When orthorhombic tungsten molybdenum silicide W₂MoSi₆ (space group Fmmm) (+1.5% uniaxial strain along [001]) is calculated with PBEsol, the cell parameter a is 4.519 Å, the lattice constant b is 7.802 Å, the c is 13.79 Å, the calculated density is 8.638 g/cm^3, the mean distance to the closest neighbouring atom is 2.585 Å and the shortest Mo–neighbor distance in the first coordination shell is 2.601 Å.
We ran vdW-DF-C09 on rhombohedral scandium indium aluminum oxide ScIn₂AlO₆ (space group R3) and found that its lowest zone-center optical phonon frequency (negative if imaginary) is 149.4 1/cm.
When tetragonal strontium titanium oxide SrTiO₃ (space group P4mm) (+0.8% biaxial strain in the (001) plane) is calculated with PBEsol, the mean atomic volume is 11.9 Å³ per atom. Experimentally, unstrained SrTiO3 (Pm-3m) has a volume of 11.91 Å³/atom (diffraction).
When cubic copper platinum antimonide CuPtSb (space group F4̄3m) is calculated with r²SCAN (remark: without LO-TO splitting), the highest Γ-point phonon frequency is 175 1/cm.
When monoclinic Sn₃Si₄C₅Ge₂ (space group Cm) is calculated with PBEsol, the shortest C–neighbor distance in the first coordination shell is 1.824 Å and the longest center-to-vertex distance in the C coordination polyhedron is 2.422 Å.
When cubic TiMo intermetallic (space group Pm3̄m) (on the lattice of WMo) is calculated with PBEsol, the DOS within ~0.2 eV of EF is 1.722 states/eV per atom and the average Fermi velocity is 4.202 10⁵ m/s.
When SiC (space group Pmma) is calculated with r2SCAN+D3(BJ), the DOS within ~0.2 eV of EF is 0.202 states/eV per atom and the average Fermi velocity is 8.182 10⁵ m/s.
We ran PBE on rhombohedral SnCu₂GeO₆ (space group R3) and found that its computed Eg is 0.00 eV.